Calculated properties

DFT-PBEsol run on NbW₂Ge₃Si₃ (space group I4mm, #107), (100) plane strained biaxially by -2% finished: density of states within about 0.2 eV of the Fermi energy = 0.234 states/eV per atom, mean in-plane stress σ_∥ (positive = tensile) = -8.036 GPa
DFT-PBEsol run on Mn₂NiSi (space group I4̄m2, #119) (remark: doubtful) finished: density of states within about 0.2 eV of the Fermi energy = 0.793 states/eV per atom, average Fermi velocity = 1.772 10⁵ m/s, spin polarization P close to the Fermi level = 4.55 %, maximum spin magnetic moment on a single atom = 1.811 Bohr magnetons
DFT-HSE06 run on Pb₂TiRuO₆ (space group P4/mmm, #123) finished: net magnetic moment μ = 0.2 Bohr magnetons per atom
DFT-PBEsol run on ordered Al₀.₅In₀.₅Co₃N (space group P4/mmm, #123) finished: ρ_calc = 8.333 g/cm³, ⟨d_NN⟩ = 2.016 Å, a = 3.730 Å, c lattice constant = 7.496 Å, ⟨d⟩ from the Al site to its 12 NNs = 2.584 Å
GLLB-SC run on SrZrO3 (space group R3m) finished: calculated bandgap energy = 6.6 eV
PET-MAD-S 1.6 (machine-learned potential) run on W₂MoS₉ (space group Cmmm, #65) finished: modulus of rigidity (Hill average) = 37.66 GPa, Hill Young's modulus E_H = 97.37 GPa, polycrystalline Poisson's ratio ν (Hill average) = 0.293, speed of sound (longitudinal, polycrystalline) = 5.801 km/s, transverse elastic wave velocity in the polycrystal = 3.141 km/s, Debye temperature from elastic constants = 346.7 K
MS2 run on nickelous chloride (space group P3̄m1, #164) finished: net magnetic moment μ = 0.7 Bohr magnetons per atom
DFT-PBE run on chalcopyrite silver gallium disulfide, (001) plane strained biaxially by +1% finished: lowest zone-center optical phonon frequency (negative if imaginary) = 35.10 cm-1
DFT-r2SCAN run on FeCoNi (space group P3m1, #156) finished: net magnetic moment μ = 1.8 Bohr magnetons per atom; vs experiment: Fe0.3333Co0.3333Ni0.3333 (alloy, Fm-3m): saturation moment per atom = 1.7 μB (5 K, SQUID magnetometry)
DFT-PBEsol run on VNbO₄ (space group Cmmm, #65), -1.5% strain applied along the [100] axis finished: net magnetic moment μ = 0.3 Bohr magnetons per atom
DFT-r2SCAN run on spinel MnIn₂O₄, (001) plane strained biaxially by +1.5% finished: maximum spin magnetic moment on a single atom = 4.103 Bohr magnetons, energy relative to the unstrained structure = 3.327 meV/atom, mean in-plane stress σ_∥ (positive = tensile) = 2.670 GPa
DFT-PBEsol run on ordered Hg₀.₅Zn₀.₅S (space group P3m1, #156), (101̄0) plane strained biaxially by +0.5% finished: energy relative to the unstrained structure = 0.320 meV/atom, mean in-plane stress σ_∥ (positive = tensile) = 0.515 GPa
DFT-PBE run on HfNbCSi (space group R3m, #160) finished: density of states within about 0.2 eV of the Fermi energy = 0.693 states/eV per atom, average Fermi velocity = 3.468 10⁵ m/s
LDA (VWN) run on CoNi4Pd5 (space group P-6m2) finished: net magnetic moment μ = 0.6 Bohr magnetons per atom
SevenNet-l3i5 (machine-learned potential) run on Ti₂Fe₄SnC (space group P4/mmm, #123), at 10 GPa (remark: doubtful: it relaxed to a cell whose proportions differ from the given one's by over 8%; without LO-TO splitting) finished: highest Γ-point phonon frequency = 322 cm-1
EAM (force field) run on CoCuAl2 (space group P4/mmm), at 8 GPa finished: cell volume per atom = 13 Å^3/atom
WC run on ordered Mg₀.₅Cd₀.₅SnO₃ (space group R3, #146) finished: calculated smallest direct gap = 1.642 eV
DFT-PBE run on SnZnSeTe (space group P3m1, #156) (remark: without LO-TO splitting) finished: highest Γ-point phonon frequency = 179 cm-1
MACE-MPA-0 (machine-learned potential) run on TiSiC₂ (space group R3m, #160) finished: compression modulus = 158 GPa
GW (G0W0@PBE) run on HfPtS₄ (space group P2/m, #10) (remark: doubtful: the step to a band edge, which was taken from another method's bands, may not hold here) finished: calculated bandgap energy = 1.4 eV
DFT-PBE run on HfZr₂VN₄ (space group Pmm2, #25), +1.2% strain applied along the [010] axis finished: largest Hf–ligand distance in the first coordination shell = 2.285 Å, average transverse strain = -0.188 %
DFT-PBEsol run on Ca3BN3 (space group P4/mmm), +2.25% uniaxial strain along [100], other dimensions held finished: ⟨d_NN⟩ = 1.900 Å, shortest bond length from N to its first coordination sphere = 1.355 Å, largest N–ligand distance in the first coordination shell = 2.521 Å
DFT-PBEsol run on AuZn (space group P63/mmc) finished: ρ_calc = 12.05 g/cm³, ⟨d_NN⟩ = 2.642 Å, a = 3.939 Å, c lattice constant = 5.379 Å, ⟨d⟩ from the Zn site to its 6 NNs = 2.642 Å
r2SCAN+rVV10 run on ScAlN2 (space group P-6m2) finished: calculated bandgap energy = 2.2 eV
DFT-PBEsol run on ordered BiAl₀.₅Ga₀.₅O₃ (space group R3, #146) finished: cell volume per atom = 12 Å^3/atom
MACE-MPA-0 (machine-learned potential) run on SrPbZr₂O₆ (space group I4mm, #107) finished: lowest zone-center optical phonon frequency (negative if imaginary) = -105.7 cm-1
GW (G0W0@PBE) run on Ca₂OsH₆ (space group Fm3̄m, #225) finished: calculated smallest direct gap = 4.249 eV
DFT-PBEsol run on NaScZn₄P₄ (space group P2/m, #10) (remark: without LO-TO splitting) finished: highest Γ-point phonon frequency = 337 cm-1
DFT-PBE run on manganese aluminium boride MAB phase finished: net magnetic moment μ = 0.2 Bohr magnetons per atom
DFT-PBE run on Cr3GaP (space group Pm-3m) finished: density of states within about 0.2 eV of the Fermi energy = 0.664 states/eV per atom, spin polarization P close to the Fermi level = 20.37 %, maximum spin magnetic moment on a single atom = 2.310 Bohr magnetons
DFT-PBE run on LaNiSi (space group I4₁md, #109), (001) plane strained biaxially by -2% finished: density of states within about 0.2 eV of the Fermi energy = 0.725 states/eV per atom
AM05 run on cubic lanthanum orthochromite, with the lattice vectors of LaVO₃ finished: maximum spin magnetic moment on a single atom = 2.621 Bohr magnetons; vs experiment: unstrained LaCrO3 (Pnma): ordered moment = 2.8 μB (powder, for Cr, neutron diffraction)